First-principles data

At the PBEsol level, SrCuNiAs2 (I-4m2) (+2.25% biaxial strain in the (110) plane, other dimensions held) shows a theoretical band gap of 0.0 eV.
According to LDA, FeCo (Cmmm) (uniaxially strained by +2.25% along [001], zero transverse strain) has a magnetic moment of 2.2 μB/atom. When unstrained FeCo (CuZn type, Pm-3m) is measured, the saturation moment per atom is 2.35 μB (0 K, ordered state).
At the MS2 level, B2 AuMg (Pm-3m) shows a volume of 17 Å³/atom. In the lab, AuMg (Pm-3m) shows a volume of 17.31 Å³/atom (diffraction).
According to PBE, Pt3Pb2TeS (R3m) (-1% uniaxial strain along [0001]) has a lattice constant a of 6.346 Å, a lattice constant c of 14.37 Å, a density of 11.52 g/cm³, a mean distance to the nearest neighbour of 2.555 Å, a shortest distance from S to its first shell of neighbours of 2.328 Å and a longest distance from S to its first shell of neighbours of 2.328 Å.
At the HSE06@PBE level, LuTaO4 (P21/c) shows a theoretical band gap of 5.7 eV.
At the LDA level, lanthanum ditelluride (Pmmn) (remark: doubtful: it includes the strain energy of another functional's geometry) shows a formation energy of -1.4 eV/atom.
According to AM05, Al2AuInP4 (Pmm2) has a density of states within about 0.2 eV of the Fermi level of 0.359 states/eV per atom.
At the PET-OMat-S (machine-learned potential) level, AlGa4P2As3 (I-4m2) shows an elastic constant C44 of 52.57 GPa.
According to PBEsol, LiAgH2O2 (Pm) (at 12 GPa) has a lattice constant a of 3.301 Å, a lattice constant b of 3.214 Å, a lattice constant c of 4.867 Å, a density of 4.978 g/cm³, a mean distance to the nearest neighbour of 1.351 Å and a shortest distance from Li to its first shell of neighbours of 1.864 Å.
At the PBEsol level, a freestanding sheet of ReTaS2Se2 shows a formation energy of -0.8 eV/atom.
At the PET-OMat-S (machine-learned potential) level, BiFeV (F-43m) shows a lowest optical phonon at the zone centre (negative if imaginary) of 180.7 cm⁻¹.
According to PBEsol, BaSrSnTiO6 (Pmm2) has a volume of 13 Å³/atom.
At the PBEsol level, Zr2Mg3O7 (I4/mmm) shows a formation energy of -2.6 eV/atom.
According to LDA, NiAs-type chromium monotelluride (P63/mmc) has a density of states within about 0.2 eV of the Fermi level of 0.651 states/eV per atom, a spin polarisation near the Fermi level of 38.01 % and a largest spin moment on one atom of 3.277 μB. In the lab, it shows an ordered moment of 2.45 μB (NiAs type, for Cr).
According to PBEsol, SrSi6N8 (Imm2) (remark: doubtful) has a hole mass (harmonic mean over directions) of 1.530 m_e.
At the PET-OMAD-S (machine-learned potential) level, GeSi2N4 (Cc) shows a volume of 10 Å³/atom.
According to HSE06@PBE, HfAl2CaO6 (Imm2) (at 12 GPa) has a theoretical band gap of 6.1 eV.
At the PBE+D3(BJ) level, BiSbTe3 (R3m) ([11-20] axis strained uniaxially by +0.75%) shows a lattice constant a of 4.333 Å, a lattice constant c of 29.93 Å, a density of 7.270 g/cm³, a mean distance to the nearest neighbour of 3.063 Å, a shortest distance from Sb to its first shell of neighbours of 3.012 Å and a longest distance from Sb to its first shell of neighbours of 3.165 Å.
At the PBEsol level, Pb2Cs2Cl3Br3 (P-4m2) (at 2 GPa) shows a lattice constant a of 5.608 Å, a lattice constant c of 11.24 Å, a density of 4.820 g/cm³, a mean distance to the nearest neighbour of 3.013 Å, a shortest distance from Cl to its first shell of neighbours of 2.733 Å and a longest distance from Cl to its first shell of neighbours of 2.805 Å.
At the PBE level, SnMnSr2O6 (P4/mmm) (remark: not the ground state) shows a largest spin moment on one atom of 2.967 μB.
At the SCAN level, NbCu2KSe4 (Ama2) (at 4 GPa) shows an electron effective mass of 1.28 m_e.
According to LDA (VWN), VAgTe2 (R-3m) (with the lattice vectors of AgSbTe2) has a density of states within about 0.2 eV of the Fermi level of 1.177 states/eV per atom, a mean Fermi velocity of 1.464 10⁵ m/s, a spin polarisation near the Fermi level of 86.68 % and a largest spin moment on one atom of 2.176 μB.
At the r²SCAN level, WC-type MoN (P-6m2) (-1.5% biaxial strain in the (0001) plane) shows a density of states within about 0.2 eV of the Fermi level of 0.514 states/eV per atom and a mean Fermi velocity of 6.700 10⁵ m/s.
According to WC, Co2Fe (P-6m2) (under biaxial strain of +2.4% in the (0001) plane) has a density of states within about 0.2 eV of the Fermi level of 1.619 states/eV per atom, a spin polarisation near the Fermi level of -2.98 % and a largest spin moment on one atom of 2.002 μB.
At the PBE level, Cd5Zn2SSe6 (R3m) (+4.5% biaxial strain in the (10-10) plane, other dimensions held) shows a theoretical smallest direct gap of 0.465 eV.
At the rev-vdW-DF2 level, SnTi2Ba3O9 (Cmmm) shows a theoretical smallest direct gap of 2.364 eV.
According to PBEsol, NbSe2F (P4/mmm) has a density of 4.493 g/cm³, a mean distance to the nearest neighbour of 2.253 Å, a lattice constant a of 4.962 Å, a lattice constant c of 4.052 Å and a shortest distance from Nb to another atom of 2.026 Å.
At the PBEsol level, CoRu2W (P4/mmm) shows a bulk modulus of 329 GPa.
At the PBE level, Ir4InCuO8 (F-43m) shows a formation energy of -0.5 eV/atom.
According to PBE, NiAu2PtSi4 (Pm) has a density of states within about 0.2 eV of the Fermi level of 0.290 states/eV per atom.
According to PBEsol, CuAu-ordered GaInSb2 ([100] axis strained uniaxially by -0.8%) has a lowest optical phonon at the zone centre (negative if imaginary) of 41.24 cm⁻¹.
According to PET-OMAD-S (machine-learned potential), Cs2AuPCl6 (P4/mmm) has a bulk modulus of 30 GPa.